Calculated properties

PBE+SOC predicts that cubic CdF3Rb (shear strain of +2.25% between the [001] and [110] directions) has a CBM effective mass of 0.43 m₀.
LDA predicts that Co3NiSi8 in R-3m, No. 166 (uniaxial strain ∥ [11-20]: +0.5%) has a N(E) within ~0.4 eV of EF of 0.283 states/eV per atom.
LDA gives CaO3Ti in P4mm, No. 99 (remark: doubtful: it relaxed to a cell whose proportions differ from the given one's by over 8%) a calculated E_gap of 2.18 eV. In experiments on CaO3Ti (Pnma), the band gap is 3.4 eV (single crystal).
GGA-PBE predicts that rock salt NTi (+0.75% (110) biaxial strain) has a lowest ω_opt(Γ) (< 0 if imaginary) of 482.9 cm⁻¹.
LAK predicts that NiPt3Si4 in Pm, No. 6 has a volume per atom of 14.6 Å³ per atom.
GGA-PBE predicts that HfN2Si in P-6m2, No. 187 has a volume per atom of 10.1 Å³ per atom.
PET-OMat-S (machine-learned potential) gives MoNbO5 in Amm2, No. 38 (-2.4% (001) biaxial strain) an E(ε) − E(0) of 19.41 meV/atom and a mean biaxial stress (tension positive) of -9.545 GPa.
MACE-MPA-0 (machine-learned potential) gives ordered MnSe0.5Te0.5 in R3m, No. 160 (remark: not the ground state) a formation energy from the elements of -0.27 eV per atom.
GGA-PBEsol gives NbO6Sr2Zr in P4/mmm, No. 123 (initial symmetry P4/mmm) a volume per atom of 13.5 Å³ per atom.
GGA-PBE gives AsNb2P2Ta in Cm, No. 8 (uniaxial strain ∥ [100]: +1%) a maximum distance from Ta to its first-shell neighbors of 2.637 Å and an average transverse strain of -0.273 %.
HSE06@PBE predicts that AlGaInN3 in Cm, No. 8 (under biaxial strain of +2.4% in the (010) plane, other dimensions fixed) has a calculated minimum direct band gap of 1.866 eV.
GGA-PBEsol gives Fe2Ge2MnPt in P3m1, No. 156 a net magnetization of 1.12 μB/atom.
HSE06@PBE predicts that Mg3SSe5Zn3 in Cm, No. 8 has a calculated E_gap of 2.71 eV.
GGA-PBEsol gives GeHfO4 in P-4m2, No. 115 (keeping the HfTiO4 lattice) (remark: without LO-TO splitting) a highest-frequency Γ mode without LO–TO splitting of 721 cm⁻¹.
revPBE+D3(BJ) predicts that BaCdF4 in R-3m, No. 166 has a G_Hill of 11.27 GPa, a Hill Young's modulus EH of 31.98 GPa, a C11 of 72.87 GPa, a C12 of 65.50 GPa and a C13 of 53.38 GPa.
GGA-PBEsol predicts that hexagonal CdTe (+0.5% (0001) biaxial strain) has an E(ε) − E(0) of 0.259 meV/atom and a mean biaxial stress (tension positive) of 0.362 GPa.
PET-MAD-S 1.6 (machine-learned potential) predicts that sillimanite (Al2O5Si) (uniaxial strain ∥ [001]: +2%) has an E(ε) − E(0) of 3.036 meV/atom and an axial stress under uniaxial loading (tensile positive) of 4.761 GPa.
GFN1-xTB (tight binding) predicts that anatase TiO2 in I41/amd (-1.2% biaxial strain in the (001) plane) has a calculated E_gap of 1.74 eV. Measurements on unstrained TiO2 (anatase, I41/amd) find a band gap of 3.2 eV.
GGA-PBE gives Al2Ga3InSb6 in Cm, No. 8 a direction-averaged hole mass mh (harmonic mean) of 0.073 m₀.
r²SCAN gives MoNbS2Se2 in P3m1, No. 156 (+1.6% (0001) biaxial strain) a N(E) within ~0.2 eV of EF of 0.471 states/eV per atom.
PET-OMat-S (machine-learned potential) gives LiMg2 in P-6m2, No. 187 a volume per atom of 21.6 Å³ per atom.
PBE+D3(BJ) gives S4Te4VW3 in Pm, No. 6 a N(E) within ~0.4 eV of EF of 0.371 states/eV per atom.
GGA-PBE predicts that Pb2BiNbO6 in Amm2 (remark: doubtful) has a volume per atom of 18.1 Å³ per atom.
GGA-PBEsol predicts that ordered ZnS0.5Se0.5 in P3m1, No. 156 (+1% (0001) biaxial strain) has a unit-cell parameter a of 3.920 Å, a length of lattice vector c of 6.340 Å, a calculated density of 4.759 g cm⁻³, a mean nearest-neighbour distance of 2.360 Å, a d_min(Zn–first shell) of 2.325 Å and a maximum distance from Zn to its first-shell neighbors of 2.450 Å.
B3LYP gives Al3AsPSb in Imm2, No. 44 a calculated E_gap of 2.33 eV.
LDA gives Cl2Ni in Fm-3m, No. 225 a net magnetization of 0.67 μB/atom.
optB88-vdW predicts that Sc2AlN3 in Immm (+0.5% biaxial strain in the (001) plane) has a direction-averaged hole mass mh (harmonic mean) of 0.417 m₀.
GLLB-SC predicts that coesite (O2Si) has a calculated minimum direct band gap of 9.492 eV. When O2Si (P42/mnm) is measured, the optical gap is 8.75 eV (single crystal, 290 K, optical absorption threshold).
r²SCAN gives Cu2InAlO4 in P-3m1 a calculated minimum direct band gap of 1.809 eV.
GGA-PBE predicts that Ge2IrPt in Pmc21, No. 26 has a volume per atom of 16.4 Å³ per atom.
PW91 gives YSc2In3N6 in C2/m (+1% biaxial strain in the (010) plane) (remark: doubtful) a CBM effective mass of 0.21 m₀.
r²SCAN gives Cr3Li4NiO8 in C2/m, No. 12 a maximum spin magnetic moment on a single atom of 2.810 μB.